Computed values

When HgGa₄As₄S (R3m, no. 160) is calculated with hybrid DFT (HSE06), the a is 4.032 Å, the c lattice constant is 49.84 Å, the density ρ is 5.760 g/cm³, the average nearest-neighbor distance is 2.436 Å and the smallest interatomic separation is 2.291 Å.

We ran DFT (r2SCAN) on the point defect Pt_Mo in γ-MoC (1 of 18 replaced) and found that its a is 2.915 Å, its c lattice constant is 2.816 Å, its average of the 6 shortest interatomic distances from the doping site is 2.264 Å and its per-atom volume change ΔV/V_0 is 0.242 %.

We ran DFT (r2SCAN) on the point defect C_O (site 6 of 7) in BaMn₃O₆ (C2/m, no. 12) (1 of 24 replaced) (remark: not the ground state) and found that its a is 20.80 Å, its length of lattice vector b is 3.946 Å, its c lattice constant is 5.664 Å, its average of the 4 shortest interatomic distances from the doping site is 1.946 Å and its per-atom volume change ΔV/V_0 is -0.519 %.

When the point defect P_Ge in Y₆Ge₂SnSe₃ (P1̄, no. 2) (1 of 6 replaced) is calculated with DFT (r2SCAN), the a is 4.150 Å, the length of lattice vector b is 8.386 Å, the c lattice constant is 9.341 Å, the average of the 6 shortest interatomic distances from the doping site is 2.862 Å and the per-atom volume change ΔV/V_0 is -0.716 %.

When the point defect Ru_Co in VIrCo (P6₃/mmc, no. 194) (1 of 12 replaced) is calculated with DFT (r2SCAN), the a is 4.054 Å, the c lattice constant is 5.234 Å, the average of the 11 shortest interatomic distances from the doping site is 2.613 Å and the per-atom volume change ΔV/V_0 is 1.005 %.

We ran DFT (r2SCAN) on MnCoSi₂ (P4/mmm, no. 123) and found that its a is 3.848 Å and its c lattice constant is 2.796 Å.

When the point defect Hf_V in CsCl-type VRu (1 of 16 replaced) is calculated with DFT (r2SCAN), the a is 3.003 Å, the average of the 8 shortest interatomic distances from the doping site is 2.688 Å and the per-atom volume change ΔV/V_0 is 1.730 %.

When LaAgGeTe₃ (P2₁/m, no. 11) is calculated with DFT (r2SCAN), the a is 8.843 Å, the length of lattice vector b is 4.329 Å and the c lattice constant is 9.687 Å.

We ran DFT-PBEsol on the point defect Fe_Ni in Ba₃CaNi (R3̄m, no. 166) (1 of 7 replaced) and found that its a is 8.561 Å, its c lattice constant is 10.46 Å, its average of the 6 shortest interatomic distances from the doping site is 3.055 Å and its per-atom volume change ΔV/V_0 is 0.244 %.

When the point defect Bi_Zr in Hf₃Zr₂CN₄ (I4/mmm, no. 139) (1 of 10 replaced) is calculated with DFT (r2SCAN), the a is 3.249 Å, the c lattice constant is 23.00 Å, the average of the 6 shortest interatomic distances from the doping site is 2.413 Å and the per-atom volume change ΔV/V_0 is 1.482 %.

When Ca₂Pd₂Zn (C2/m, no. 12) is calculated with DFT (r2SCAN), the a is 9.694 Å, the length of lattice vector b is 5.733 Å, the c lattice constant is 4.243 Å, the density ρ is 5.612 g/cm³, the average nearest-neighbor distance is 2.751 Å and the mean separation ⟨d⟩ between palladium and its 10 closest neighbors is 2.921 Å.

When the point defect P_N (next to 2 Ga, 3 Sc and 1 Y) in Y₃Sc₂GaN₆ (Cm, no. 8) (1 of 18 replaced) is calculated with DFT (r2SCAN), the a is 14.99 Å, the length of lattice vector b is 3.349 Å, the c lattice constant is 6.642 Å, the average of the 6 shortest interatomic distances from the doping site is 2.645 Å and the per-atom volume change ΔV/V_0 is 2.546 %.

When the point defect Al_Pb (site 3 of 3) in Pb₄Hf₃TiO₁₂ (Pm, no. 6) (1 of 8 replaced) is calculated with hybrid DFT (HSE06), the a is 4.172 Å, the length of lattice vector b is 11.48 Å, the c lattice constant is 5.831 Å, the average of the 3 shortest interatomic distances from the doping site is 1.821 Å and the per-atom volume change ΔV/V_0 is -0.077 %.

We ran DFT-PBEsol on SrMoF₆ (Fm3̄m, no. 225) and found that its a is 8.695 Å.

We ran hybrid DFT (HSE06) on CdHg2S3 (I-4m2) and found that its a is 4.184 Å, its c lattice constant is 17.69 Å, its density ρ is 6.539 g/cm³, its average nearest-neighbor distance is 2.557 Å and its smallest interatomic separation is 2.549 Å.

We ran DFT (r2SCAN) on the point defect Sn_Bi (site 1 of 2) in Bi₃InTe₆ (Cmc2₁, no. 36) (1 of 12 replaced) and found that its a is 12.61 Å, its length of lattice vector b is 15.89 Å, its c lattice constant is 7.362 Å, its average of the 7 shortest interatomic distances from the doping site is 3.277 Å and its per-atom volume change ΔV/V_0 is 0.819 %.

When the point defect Pt_Ag (site 2 of 8) in Ag₈CuIn₅ (P3m1, no. 156) (x_Pt = 12.5%) is calculated with DFT (r2SCAN), the a is 3.070 Å, the c lattice constant is 33.13 Å, the average of the 12 shortest interatomic distances from the doping site is 2.939 Å and the per-atom volume change ΔV/V_0 is -1.571 %.

We ran DFT (r2SCAN) on delta-Al₃Ni₂ (P3̄m1, no. 164) and found that its a is 3.996 Å and its c lattice constant is 4.886 Å. When it is measured, a = 4.04 Å (δ, hP5).

We ran DFT-PBEsol on the point defect Ga_Si (site 3 of 3) in Sr₂MnPt₃Si₄ (P4̄m2, no. 115) (x_Ga = 6.25%) and found that its a is 4.208 Å, its c lattice constant is 10.12 Å, its average of the 5 shortest interatomic distances from the doping site is 2.568 Å and its per-atom volume change ΔV/V_0 is 0.574 %.

We ran DFT (r2SCAN) on the point defect Se_As (site 2 of 4) in In₂AlAs₂Sb (Cm, no. 8) (x_Se = 25%) and found that its a is 22.53 Å, its length of lattice vector b is 4.396 Å, its c lattice constant is 7.597 Å, its average of the 4 shortest interatomic distances from the doping site is 2.722 Å and its per-atom volume change ΔV/V_0 is 3.158 %.

When TiCoSi₄ (R3̄m, no. 166) is calculated with DFT (r2SCAN), the a is 3.624 Å, the c lattice constant is 22.86 Å, the density ρ is 4.198 g/cm³, the average nearest-neighbor distance is 2.329 Å and the smallest interatomic separation is 2.250 Å.

We ran hybrid DFT (HSE06) on σ-Ni₂P₂O₇ (P2₁/c, no. 14) (remark: not the ground state) and found that its a is 4.477 Å, its length of lattice vector b is 9.915 Å, its c lattice constant is 5.221 Å, its density ρ is 4.210 g/cm³, its average nearest-neighbor distance is 1.616 Å and its angle β between the conventional lattice vectors a and c is 97.45 °. As measured, it has a = 4.475, c = 5.212 Å (diffraction, on the paper's own axes). As measured, Ni2P2O7 (β, C2/m) has a density of 4.1698 g/cm³ (single crystal, 853 K, X-ray density, high-temperature Weissenberg X-ray).

When the point defect Sr_K in K₂NaAlP₂ (Ibam, no. 72) (1 of 8 replaced) is calculated with DFT (r2SCAN), the a is 6.639 Å, the length of lattice vector b is 14.54 Å, the c lattice constant is 6.286 Å, the average of the 14 shortest interatomic distances from the doping site is 3.572 Å and the per-atom volume change ΔV/V_0 is 0.442 %.

When Cs₂Ga₂As₂O (C2/m, no. 12) is calculated with DFT (r2SCAN), the a is 12.36 Å, the length of lattice vector b is 4.118 Å, the c lattice constant is 8.552 Å, the density ρ is 5.052 g/cm³, the average nearest-neighbor distance is 2.454 Å and the angle β between the conventional lattice vectors a and c is 120.4 °.